With WC, we obtain for Pr3InO [Pm-3m] a density of states within about 0.2 eV of the Fermi energy of 5.046 states/eV per atom, a spin polarization ratio near the Fermi energy of 88.85 % and a largest atomic spin magnetic moment of 2.152 μB.

Calculations on hexagonal GaN₆Sc₅ [No. 187] (+1.5% uniaxial strain along [0001]) with PET-OMat-S (machine-learned potential) yield a strain energy E_s of 2.118 meV per atom and a longitudinal stress in uniaxial tension (+) or compression (−) of 3.347 GPa.

With DFT (PBEsol), we obtain for Cu2SnS3 [Cc] (+2% biaxial strain in the (001) plane) a cell length a of 6.737 Å, a unit-cell edge length b of 11.66 Å, a cell parameter along the c axis of 6.556 Å, a mass per unit volume of 4.704 g/cm^3, a mean nearest-neighbour distance of 2.318 Å and a minimum first-shell distance around Cu of 2.288 Å. Measurements on Cu2SnS3 (Cc) find a = 6.653, b = 11.537, c = 6.665 Å (single crystal, single-crystal X-ray diffraction, on the paper's own axes). Measurements on unstrained Cu2SnS3 (monoclinic, Cc) find a density of 4.708 g/cm³ (X-ray density).

Calculations on cubic perovskite O₃PbZr with vdW-DF yield an incompressibility of 146 GPa. In the lab, O3PbZr (orthorhombic perovskite, Pbam) shows a bulk modulus of 154 GPa.

Calculations on rhombohedral Ag₃AsO₃ [No. 161] with SevenNet-0 (machine-learned potential) yield an incompressibility of 65 GPa.

Calculations on CsCl-type BrCs with PW91 yield a volume per atom of 42.0 Å³/atom.

Calculations on rhombohedral Ag₄Cd₂InSn [No. 166] with PET-OMAD-S (machine-learned potential) yield a volume per atom of 19.2 Å³/atom.

With DFT (PBEsol), we obtain for Hg4Te3Se [P-43m] a volume per atom of 33.2 Å³/atom.

With PET-OMat-S (machine-learned potential), we obtain for Cu2PbO2 [C2/c] (+1.12% shear strain between [001] and [010]) a strain energy E_s of 0.140 meV per atom and a shear stress σ_s of 0.267 GPa.

Calculations on In3GaSe4 [P3m1] (+1% uniaxial strain along [1-100]) with PBE0@PBE yield a calculated E_g^dir of 1.543 eV.

Calculations on orthorhombic Ni₂RuSi₈Ti [No. 65] (at 12 GPa) with DFT (PBEsol) yield a density of states within about 0.4 eV of the Fermi energy of 0.290 states/eV per atom.

With HSE06@PBE, we obtain for orthorhombic N₂SiZn a calculated band gap of 4.94 eV.